Benchmark for V2MoO8 (Cmm2)

Volume. Calculations give 13.65 Å³/atom with CHGNet 0.3.0 (machine-learned potential), 12.96 Å³/atom with PET-OMAD-S (machine-learned potential), 12.86 Å³/atom with PBEsol, 14.13 Å³/atom with MACE-MPA-0 (machine-learned potential), 12.88 Å³/atom with PBEsol+U, 13 Å³/atom with r2SCAN, 12.87 Å³/atom with SCAN, 12.28 Å³/atom with LDA, 13.15 Å³/atom with AM05, 13.93 Å³/atom with PET-OMat-S (machine-learned potential), 13.33 Å³/atom with PET-MAD-S 1.6 (machine-learned potential) and 12.87 Å³/atom with r2SCAN+rVV10. In the lab it is 13.18 Å³/atom (diffraction).